{"formula": "Pd₈AuSn₂(110)", "sg": "C2/m, monoclinic", "case": "7.8 Å film", "xc": "SOGGA", "calculated E_gap [eV]": 0.0}
{"formula": "MgS", "sg": "P42/mnm", "xc": "SOGGA", "elastic stiffness c11 [GPa]": 46.19, "elastic stiffness c12 [GPa]": 54.04, "elastic stiffness c13 [GPa]": 50.26, "elastic stiffness c33 [GPa]": 94.97, "elastic stiffness c44 [GPa]": 15.21}
{"formula": "MgPtCuIn", "sg": "F4̄3m, cubic", "xc": "SevenNet-0 (machine-learned potential)", "lowest zone-center optical phonon frequency (negative if imaginary) [cm-1]": 66.49}
{"formula": "WPd₂", "sg": "Immm, orthorhombic", "xc": "r²SCAN", "a-axis lattice constant [angstrom]": 2.753, "length of lattice vector b [angstrom]": 3.938, "unit-cell edge length c [angstrom]": 8.206, "mass per unit volume [g/cm³]": 14.81, "mean distance to the closest neighbouring atom [angstrom]": 2.723, "min. internuclear distance [angstrom]": 2.710}
{"formula": "FeNi₂GeO₆", "sg": "R3, rhombohedral", "xc": "GGA-PBEsol", "mean density of states in a window of roughly ±0.4 eV centred on EF [states/eV per atom]": 0.403, "spin polarization P close to the Fermi level [%]": -35.37, "maximum site-projected spin moment [μB]": 3.686}
{"formula": "Ga₃Al₃P₅As", "sg": "P2, monoclinic", "case": "neutral P-on-Al antisite defect (PAl) (next to 1 As and 3 P), 24-atom cell", "xc": "r²SCAN", "mean radial shift ⟨Δr⟩ of the defect's first neighbours (negative if inward) [angstrom]": 0.024, "max. displacement of host atoms [angstrom]": 0.084}
{"formula": "SrCaNi₃", "sg": "P3m1, trigonal", "xc": "TASK", "mean density of states in a window of roughly ±0.2 eV centred on EF [states/eV per atom]": 0.802}
{"formula": "Ga₂Se₂Te", "sg": "I4₁md, tetragonal", "case": "S at the Se position (SSe), 1 in 12", "xc": "r²SCAN", "a-axis lattice constant [angstrom]": 7.322, "unit-cell edge length c [angstrom]": 10.76, "mean dopant-site bond length (CN = 3) [angstrom]": 2.338, "change in cell volume per atom [%]": -1.024}
{"formula": "WMoRu₄Ir₂", "sg": "Amm2, orthorhombic", "xc": "r2SCAN+SOC", "mean density of states in a window of roughly ±0.4 eV centred on EF [states/eV per atom]": 0.674}
{"formula": "L12 Ir3Nb", "case": "bismuth incorporated on the iridium sublattice, 1 of 24 replaced", "xc": "r2SCAN+SOC", "mean density of states in a window of roughly ±0.4 eV centred on EF [states/eV per atom]": 0.400}
{"formula": "full-Heusler Sr₂AuBi(110)", "case": "11.1 Å film", "xc": "PET-OMAD-S (machine-learned potential)", "specific surface energy [J/m2]": 0.5}
{"formula": "ordered CdSe₀.₂Te₀.₈(010)", "sg": "Imm2, orthorhombic", "case": "11.3 Å film", "xc": "HISS", "calculated E_gap [eV]": 2.2, "lab value": "bulk CdSe0.2Te0.8 (alloy, F-43m): band gap 1.43 eV (photoluminescence)"}
{"formula": "InSbSe₂(101̄0)", "sg": "R3̄m, rhombohedral", "case": "9.6 Å film", "xc": "HSE12s", "E_vac − E_CBM [eV]": 4.1}
{"formula": "CuPt-ordered InP₀.₅As₀.₅(112̄0)", "case": "4.2 Å film", "xc": "PET-MAD-S 1.6 (machine-learned potential)", "specific surface energy [J/m2]": 0.5}
{"formula": "Ba3In3Ga2", "sg": "P63/mmc", "case": "neutral Ba vacancy (14-fold site), 32-atom cell, from the pure elements", "xc": "optPBE-vdW", "remark": "doubtful: it includes the strain energy of another functional's geometry", "energy of formation [eV]": 1.9}
{"formula": "ScAuSn(101̄0)", "sg": "P6₃mc, hexagonal", "case": "3.9 Å film", "xc": "GGA-PBEsol", "work function φ [eV]": 4.5}
{"formula": "KNbO3", "sg": "P4mm", "case": "Cs substituting for K, 1 in 8", "xc": "r2SCAN+SOC", "calculated maximum gap around the Fermi energy [eV]": 1.989, "calculated E_gap (HOMO-LUMO) [eV]": 1.989}
{"formula": "Fe₅Co₂Pt₂Ni", "sg": "P4mm, tetragonal", "xc": "MACE-MPA-0 (machine-learned potential)", "Voigt–Reuss–Hill shear modulus [GPa]": 74.80, "polycrystalline Young's modulus (Hill) [GPa]": 198.9, "elastic stiffness c11 [GPa]": 295.9, "elastic stiffness c12 [GPa]": 103.9, "elastic stiffness c13 [GPa]": 179.4, "elastic stiffness c33 [GPa]": 232.8}
{"formula": "ordered Cd₀.₂₅Hg₀.₇₅Te", "sg": "Amm2, orthorhombic", "xc": "GGA-PBEsol", "mixing energy relative to CdTe and HgTe in the P42/mnm structure [meV/atom]": 3.431}
{"formula": "Sc₄GeTe₃", "sg": "Cmmm, orthorhombic", "case": "As at the Ge position (AsGe), 1 in 4", "xc": "HSE", "mean density of states in a window of roughly ±0.4 eV centred on EF [states/eV per atom]": 0.396}
{"formula": "SmPdP", "sg": "P6₃/mmc, hexagonal", "xc": "HSE", "magnetic moment [Bohr magnetons per atom]": 1.7}
{"formula": "YbGa", "sg": "Pm-3m", "case": "(110) surface, 10.0 Å film", "xc": "MS-PBEl", "mean density of states in a window of roughly ±0.2 eV centred on EF [states/eV per atom]": 0.606}
{"formula": "La2Sc2Bi2P", "sg": "I4/mmm", "case": "neutral P-on-Bi antisite, 35-atom cell, from the pure elements", "xc": "GGA-PBEsol", "energy of formation [eV]": 0.1}
{"formula": "Sr₂PtIn₆(101̄0)", "sg": "P3̄m1, trigonal", "case": "17.1 Å film", "xc": "HSE", "calculated E_gap [eV]": 0.0}